With rSCAN, we obtain for BaSiP2O8 (C2/m, monoclinic) (-2% strain applied along the [010] axis) a calculated band gap Eg of 6.1 eV.
With r2SCAN+D3(BJ), we obtain for InGa3PSbAs2 (Pmm2, orthorhombic) a calculated band gap Eg of 0.6 eV.
With DFT-HSE06, we obtain for Sn2Pb2SeTe3 (R3m, rhombohedral) a calculated band gap Eg of 0.5 eV.
With HISS+SOC, we obtain for LaPdSi (P-6m2) a calculated band gap Eg of 0.0 eV.
With DD-r2SCANH, we obtain for AgTlGeF6 (P312, trigonal) (under biaxial strain of -1.5% in the (0001) plane) a calculated band gap Eg of 7.7 eV.
With DFT-HSE06, we obtain for ZnCdO2 (P4/mmm, tetragonal) (+2.4% strain applied along the [001] axis) (remark: doubtful) a calculated band gap Eg of 0.9 eV.
Calculations on BeMg3Te4 (Cm, monoclinic) (-0.5% strain applied along the [010] axis) with CAM-B3LYP yield a calculated band gap Eg of 5.9 eV.
With rev-vdW-DF2, we obtain for TaNbTiSi6 (P2) a calculated band gap Eg of 0.0 eV.
Calculations on MgGeN2 (P3m1, trigonal) (-3% axial strain along [0001] at fixed cross-section) with DFT-HSE06 yield a calculated band gap Eg of 1.6 eV. Measurements on MgGeN2 (Pna21) find a band gap of 4.28 eV (film, optical transmittance).
Calculations on Bi2Se2IBr (Pm, monoclinic) (+0.8% strain applied along the [001] axis) with r2SCAN+D4 yield a calculated band gap Eg of 1.6 eV.
Calculations on tungstenite (WS2) (P6_3/mmc, hexagonal) (+2% axial strain along [1-100] at fixed cross-section) with rev-vdW-DF2 yield a calculated band gap Eg of 0.9 eV. Measurements on unstrained WS2 (layer-type, P63/mmc) find a band gap of 1.35 eV.
Calculations on β-BeO (under biaxial strain of +1% in the (110) plane) with evGW@r2SCAN yield a calculated band gap Eg of 10.9 eV. Experiment gives unstrained BeO (adamantine) a band gap of 10.5 eV (300 K).
Calculations on Li3Ru (P6_3/mmc, hexagonal) (same cell size and shape as Mg3Ru) with HSE03 yield a calculated band gap Eg of 0.0 eV.
With BLYP, we obtain for Ti3Cu4 (I4/mmm) a calculated band gap Eg of 0.0 eV.
With DFT-HSE06, we obtain for CuGaTe2 (P-4m2, tetragonal) a calculated band gap Eg of 0.7 eV. When CuGaTe2 (chalcopyrite, I-42d) is measured, the band gap is 1.24 eV (direct).
Calculations on Ta2VN3 (Amm2, orthorhombic) with DFT-r2SCAN yield a calculated band gap Eg of 0.0 eV.
With DFT-PBEsol, we obtain for KSbS2 (C2/c) (+0.75% uniaxial strain along [010]) a calculated band gap Eg of 1.4 eV. Experiment gives unstrained KSbS2 (C2/c) a band gap of 1.67 eV (polycrystal, 300 K, database entry flagged as not calculated).
Calculations on TiWO5 (Amm2, orthorhombic) with HISS (remark: doubtful) yield a calculated band gap Eg of 1.4 eV.
Calculations on MgZn2S3 (I-4m2) (+2.25% shear strain between [001] and [110]) with vdW-DF-cx yield a calculated band gap Eg of 2.4 eV.
Calculations on EuIrGe2 (R-3m, rhombohedral) with DFT-HSE06 yield a calculated band gap Eg of 0.0 eV.
With HSE12s+SOC, we obtain for In3Al4Sb7 (R3m) a calculated band gap Eg of 1.0 eV.
With DD-r2SCANH, we obtain for Zn4As2IBr (I-4, tetragonal) (under biaxial strain of +0.8% in the (100) plane) a calculated band gap Eg of 2.5 eV.
With HISS, we obtain for Rh3PtGa2 (P2/m, monoclinic) (under biaxial strain of +3% in the (001) plane) a calculated band gap Eg of 0.0 eV.
With DFT-HSE06, we obtain for ZnBe4Se2Te3 (I-4m2, tetragonal) a calculated band gap Eg of 2.4 eV.